Computed values

Q: What does PBEsol give for MnFeGe4 in I422 (+2% biaxial strain in the (100) plane)?
A: The net spin moment is 0.4 μ_B/atom.

Q: What does PBEsol give for Fe4CoPt2Ni in Amm2?
A: The net spin moment is 1.7 μ_B/atom.

Task: estimate the LDA result for thortveitite-type dimanganese diphosphate in C2/m (+0.5% biaxial strain in the (100) plane).
Answer: net spin moment 0.9 μ_B/atom

Q: What does PBEsol give for La3FeAl2O9 in P4/mmm?
A: The net spin moment is 0.2 μ_B/atom.

Q: What does MS2 give for Co2AgAl in P-6m2?
A: The net spin moment is 0.7 μ_B/atom.

Q: What does optB88-vdW give for MoSn2S6 in C2/m (+2% uniaxial strain along [100])?
A: The net spin moment is 0.1 μ_B/atom.

Task: estimate the PBE+D3(BJ) result for WVS4 in P-6m2 (-1% uniaxial strain along [1-100]).
Answer: net spin moment 0.1 μ_B/atom

Task: estimate the revTPSS result for barium ferroniobate (Ba2FeNbO6) in P4/mmm (remark: not the ground state).
Answer: net spin moment 0.4 μ_B/atom

Q: What does PBE give for Cu2CoMnO4 in I-4m2?
A: The net spin moment is 0.6 μ_B/atom.

Task: estimate the LDA result for Fe3CoNi8 in Pmmm (-2.25% biaxial strain in the (100) plane).
Answer: net spin moment 1.2 μ_B/atom

Task: estimate the PBE+D3(BJ) result for WVS2Se2 in P3m1 (+3% biaxial strain in the (0001) plane, other dimensions held).
Answer: net spin moment 0.1 μ_B/atom

Q: What does PBEsol give for Sc2TiBiO6 in R3?
A: The net spin moment is 0.1 μ_B/atom.

Task: estimate the PBE+U result for Ba6Mn5O15 in R3.
Answer: net spin moment 0.2 μ_B/atom

Task: estimate the LDA result for manganous oxide (MnO) in P42/mmc (remark: not the ground state).
Answer: net spin moment 1.7 μ_B/atom

Q: What does PBE give for EuOs4Sb12 in Im-3 (+1% uniaxial strain along [111])?
A: The net spin moment is 0.4 μ_B/atom.
As measured, unstrained EuOs4Sb12 (Im-3) has a saturation moment per atom of 0.3529 μB (1.8 K, magnetisation).

Task: estimate the PBEsol result for MnV in P-6m2.
Answer: net spin moment 0.7 μ_B/atom

Task: estimate the PBEsol result for KMn2As2 in I4/mmm (remark: not the ground state).
Answer: net spin moment 0.7 μ_B/atom

Q: What does PBE+U give for CaCr2SnO6 in C2?
A: The net spin moment is 0.6 μ_B/atom.

Task: estimate the PBE result for MoCo in R-3m (remark: not the ground state).
Answer: net spin moment 0.3 μ_B/atom

Task: estimate the LDA+U result for TiBrCl in Imma.
Answer: net spin moment 0.7 μ_B/atom

Q: What does vdW-DF2 give for K2FeO3 in Cmcm?
A: The net spin moment is 0.0 μ_B/atom.

Task: estimate the LDA+U result for CdCoO3 in P4/mmm (started as P4/mmm).
Answer: net spin moment 0.5 μ_B/atom

Q: What does PBE give for sodium ferrite (NaFeO2) in C2/m (+1.5% biaxial strain in the (001) plane, other dimensions held)?
A: The net spin moment is 0.0 μ_B/atom.
Experimentally, unstrained NaFeO2 (R-3m) has a saturation moment per atom of 1.25 μB (in a saturating field, pulsed-field magnetization to 25 T).

Task: estimate the PBE result for bcc cobalt metal.
Answer: net spin moment 1.7 μ_B/atom
In experiments on it, the saturation moment per atom is 1.41 μB (bcc).

Task: estimate the r2SCAN result for NiFe2 in Fm-3m.
Answer: net spin moment 2.3 μ_B/atom

Q: What does PW91 give for FeNi in R-3m?
A: The net spin moment is 1.7 μ_B/atom.
In the lab, Fe0.5Ni0.5 (alloy, Fm-3m) shows a saturation moment per atom of 1.69 μB (experimental value quoted from Swartzendruber et al.).

Q: What does PBE give for Co4HfAl3 in Im-3m?
A: The net spin moment is 0.1 μ_B/atom.

Q: What does PBEsol give for Co2Pd in P-3m1?
A: The net spin moment is 1.2 μ_B/atom.

Task: estimate the PBE+U result for Mg3Mn3B4O12 in R3.
Answer: net spin moment 0.2 μ_B/atom

Task: estimate the revTPSS result for Mn2Co3Pt3 in P-4m2.
Answer: net spin moment 1.6 μ_B/atom

Q: What does PBEsol give for Na2Cu2TeO6 in C2/m (+1.5% uniaxial strain along [001])?
A: The net spin moment is 0.0 μ_B/atom.

Task: estimate the LAK result for Mn6OsPtN2 in P4/mmm (remark: doubtful).
Answer: net spin moment 1.9 μ_B/atom